| Formula | Space group | System | Method | Remark | Result | experimental value |
|---|---|---|---|---|---|---|
| TiSi7C8 | P3m1, #156 | - | GGA-PBE | - | calculated band gap 0.9 eV | - |
| ordered In0.4Al0.6P0.2As0.8 | Cm, #8 | - | MACE-MPA-0 (machine-learned potential) | - | energy of formation -0.4 eV/atom | - |
| ZrSiO4 | F-43m | - | GGA-PBEsol | without LO-TO splitting | top optical phonon 1049 cm-1 | ZrSiO4 (zircon, tetragonal, I41/amd): highest zone-centre phonon = 1008 cm⁻¹ (Raman spectroscopy) |
| Mn2Fe2N | Cmmm | -2.25% uniaxial strain along [001], other dimensions held | GGA-PBEsol | - | mean distance to the nearest neighbour 1.867 Å; shortest distance from Mn to its first shell of neighbours 1.928 Å; longest distance from Mn to its first shell of neighbours 1.928 Å | - |
| ordered LuGa0.5Al0.5O3 | R3, #146 | - | r²SCAN | - | lowest optical phonon at the zone centre (negative if imaginary) 122.8 cm⁻¹ | - |
| ordered Cd0.4Zn0.6Se0.8Te0.2 | Imm2, #44 | +1.5% (001) biaxial strain | HSEsol | - | calculated band gap 1.3 eV | - |
| InGaNAs | P3m1, #156 | - | GGA-PBE | - | density of states at the Fermi level 0.334 states/eV per atom; mean Fermi velocity 4.458 10⁵ m/s | - |
| CrPS4 | C2/m | -1.5% biaxial strain in the (001) plane | rev-vdW-DF2 | - | hole mass (harmonic mean over directions) 1.104 m_e; largest spin moment on one atom 2.753 μB; energy relative to the unstrained cell 3.694 meV/atom; mean in-plane stress, positive in tension -1.917 GPa | CrPS4 (C2/m): ordered moment = 2.8 μB (for Cr, give or take 0.1, at 3 K, by neutron diffraction, on a powder) |
| ordered IrSi0.25Ge0.75 | R3, #146 | - | GGA-PBE | doubtful: it includes the strain energy of another functional's geometry | energy of formation -0.2 eV/atom | - |
| CuAu-I Ga0.5Al0.5As | - | -0.5% (001) biaxial strain | GW (G0W0 from LDA) | - | calculated band gap 1.3 eV | - |
| NiSO3F | P21/c, #14 | - | PBE+U | - | energy of formation -1.6 eV/atom | - |
| ordered Cd0.5Zn0.5S | Cm, #8 | - | GGA-PBEsol | - | volume 22 Å³/atom | - |
| titanium dioxide | P42/nmc, #137 | - | r²SCAN | - | energy of formation -3.2 eV/atom | TiO2 (rutile, P42/mnm): formation enthalpy = -944.6 kJ/mol, or -3.2633 eV/atom (298.15 K) |
| NbMoS3Se | - | freestanding sheet, uniaxial Δa/a0 = -0.75%, with a the shortest lattice vector | rev-vdW-DF2 | doubtful | work function 6.2 eV | - |
| Zr4V4W3Re | C2/m, #12 | uniaxial [100] strain of +1% | AM05 | - | energy relative to the unstrained cell 0.868 meV/atom; uniaxial stress, positive in tension 1.559 GPa | - |
| barium hydride iodide | P4/nmm, #129 | shear strain of +3.38% between the [100] and [001] directions | DFT-LDA | - | hole mass (harmonic mean over directions) 0.645 m_e; energy relative to the unstrained cell 1.948 meV/atom; shear stress 0.707 GPa | - |